CoTi2 in Fd-3m, No. 227 by r2SCAN => formation energy per atom -0.21 eV per atom
TiPbO3 in R-3, No. 148 by r²SCANh => mean atomic volume 16.5 Å³ per atom; vs expt.: TiPbO3 (P4mm): volume = 12.66 Å³/atom (90 K, diffraction)
UNBr in P63/mmc, No. 194 by r²SCAN+rVV10 => site magnetic moment (max.) 1.50 Bohr magnetons, μ_0M 0.00 T
MnW2B6 in Cmcm, No. 63 by PBE => bulk modulus 284 GPa
MnScSi in Pnma, No. 62 by r2SCAN => magnetization M 0.00 Bohr magnetons per atom
AuFeF6 in P-1, No. 2 by r²SCAN+U => site magnetic moment (max.) 3.90 Bohr magnetons, μ_0M 0.00 T, energetic preference for ferromagnetism over the lowest-lying alternative ordering -2.3 meV per magnetic atom
Cr3MgCs4Br12 in Im-3, No. 204 by r2SCAN => site magnetic moment (max.) 3.60 Bohr magnetons, μ_0M 0.23 T, spin polarization ratio at the Fermi energy (absolute value) 100 %, energetic preference for ferromagnetism over the lowest-lying alternative ordering 80 meV per magnetic atom
Pb2Rb2S3 in C2/m, No. 12 by PBE => mean atomic volume 37.5 Å³ per atom